Computed values

silver indium telluride (P-4m2) by r2SCAN+rVV10 => bulk modulus K 45 GPa [measured: AgInTe2 (I-42d): bulk modulus 34.01 GPa (powder)]